Crystal & Symmetry & Case & Method & Remark & Result & measured \\
\hline
V3Si & Fm-3m, cubic & - & r²SCAN & - & volume 12.8 Å^3/atom & V3Si (Pm-3n): volume 13.24 Å³/atom (diffraction) \\
BaSrLa2V2O8 & Amm2 & - & r²SCAN & - & average distance d_avg from Ba to the 9 nearest atoms 2.733 Å & - \\
Mo2Se3Te & Pm, monoclinic & - & rVV10 & - & D(E) averaged from about 0.2 eV below to about 0.2 eV above EF 0.272 states/eV per atom; Voigt–Reuss–Hill shear modulus 24.50 GPa; aggregate Young's modulus Y (VRH) 62.20 GPa; ν_VRH 0.269 & - \\
FeCoPt(100) & Imm2, orthorhombic & 6.6 Å film & GGA-PBEsol & - & E_vac − EF 4.62 eV & - \\
CaNiSi2 & Cmcm, orthorhombic & - & r²SCAN & - & formation energy from the elements -0.61 eV per atom & - \\
Ag2Cu3In & P3m1 & Zn substituting for Ag (site 3 of 4), 1 in 16 & vdW-DF2 & - & D(E) averaged from about 0.4 eV below to about 0.4 eV above EF 0.307 states/eV per atom & - \\
Co2ZrSi2 & I4/mmm & Au substituting for Co, 1 in 10 & MACE-MPA-0 (machine-learned potential) & - & substitutional energy 1.61 eV & - \\
Sr3P2 & P-3m1 & neutral Xe interstitial, 30-atom cell & DD-RSH-CAM & - & theoretical largest energy gap near the Fermi level 1.265 eV; theoretical HOMO-LUMO energy gap ΔEHL 1.265 eV & - \\
NbRh2Pd & P4/mmm, tetragonal & Zn incorporated on the Pd sublattice, 1 in 8 & WC & - & D(E) averaged from about 0.4 eV below to about 0.4 eV above EF 0.606 states/eV per atom & - \\
ScSCl & Pmmn & sheet, 1 layer & LDA & - & electron affinity 4.89 eV & - \\
InNbO3 & R-3, rhombohedral & two-dimensional crystal, 1 layer & LDA & doubtful: it includes the strain energy of another functional's geometry & formation energy from the elements -2.37 eV per atom & - \\
CuWO4 & P21/c & (001) surface, 10.5 Å film & HSE & not the ground state & electron affinity 4.89 eV & - \\